DFT results

When ZrAgPb (#139) is calculated with r2SCAN, the E_f is -0.14 eV per atom.
We ran PBEsol on V3Ag2 (#139) and found that its E_f is 0.13 eV per atom.
When Li3POSe3 (#8) is calculated with HSE06 (remark: doubtful: it includes the strain energy of another functional's geometry), the E_f is -1.24 eV per atom.
We ran rev-vdW-DF2 on TiNb3Se8 (#164) and found that its E_f is -0.92 eV per atom.
When lithium cesium tungstate (#82) is calculated with r2SCAN, the E_f is -2.36 eV per atom.
When Ga2Al4N5P (#156) is calculated with r2SCAN, the E_f is -1.04 eV per atom.
We ran r2SCAN on Pb6SSe3Te2 (#156) and found that its E_f is -0.61 eV per atom.
We ran rev-vdW-DF2 on NbZr2Se3Te2S (#8) and found that its E_f is -1.06 eV per atom.
When NiAl2 (#225) is calculated with LDA, the E_f is -0.45 eV per atom.
We ran SOGGA on FePtNi3 (#63) (remark: doubtful: it includes the strain energy of another functional's geometry) and found that its E_f is -0.10 eV per atom.
When Ir7Zn (Fm-3m) is calculated with PBEsol, the E_f is -0.02 eV per atom.
We ran MACE-MPA-0 (machine-learned potential) on Ru2Ni (#63) and found that its E_f is 0.13 eV per atom.
We ran LDA on PdAl3Bi3 (#107) (remark: doubtful: it includes the strain energy of another functional's geometry) and found that its E_f is -0.07 eV per atom.
We ran HSE06 on Ta2Nb3Pt (#65) and found that its E_f is -0.27 eV per atom.
When Si5S6 (#12) is calculated with r2SCAN, the E_f is -0.07 eV per atom.
We ran r2SCAN on Pb5BeS3Se3 (#156) and found that its E_f is -0.51 eV per atom.
When Zr2PdAu3 (P4mm) is calculated with vdW-DF (remark: doubtful: it includes the strain energy of another functional's geometry), the E_f is -0.63 eV per atom.
When Mg2PbHg4Te7 (R3m) is calculated with r2SCAN, the E_f is -0.44 eV per atom.
When Ta6Sn2As (#189) is calculated with optB88-vdW (remark: doubtful: it includes the strain energy of another functional's geometry), the E_f is 0.10 eV per atom.
When Ag2B2S3Se (P1) (P1 order with 40% unlike pairs) is calculated with PET-OMat-S+D3(BJ) (machine-learned potential), the E_f is -0.27 eV per atom.
When Sc3Co2Al4 (P-6) (spins ferromagnetic) is calculated with PBEsol, the E_f is -0.53 eV per atom.
We ran PET-MAD-S 1.6 (machine-learned potential) on SrBiF5 (#71) and found that its E_f is -3.18 eV per atom.
When Ni7Al (#139) is calculated with PBEsol, the E_f is -0.21 eV per atom.
We ran LDA on NaAlSnPbO6 (#146) and found that its E_f is -2.13 eV per atom.
When SrB2PbO6 (#148) is calculated with r2SCAN, the E_f is -2.37 eV per atom.
We ran r2SCAN+D3(BJ) on NaCuC2 (#123) and found that its E_f is 0.29 eV per atom.
We ran r2SCAN+rVV10 on H4GeNCl3 (#146) and found that its E_f is -0.78 eV per atom.
When Ta3Ru4Zn (#166) is calculated with r2SCAN+SOC, the E_f is -0.48 eV per atom.
We ran PET-OMat-S (machine-learned potential) on CdSnSTe (#160) and found that its E_f is -0.35 eV per atom.
When Cs3WO8 (#121) is calculated with revTPSS, the E_f is -1.12 eV per atom.
When PuGa2 (#191) is calculated with PBEsol, the E_f is -0.51 eV per atom. As measured, it has a formation enthalpy of -0.6562 eV/atom (solution calorimetry).
We ran HSE06 on Fe2PtAgNi4 (#123) (remark: doubtful: it includes the strain energy of another functional's geometry) and found that its E_f is -0.12 eV per atom.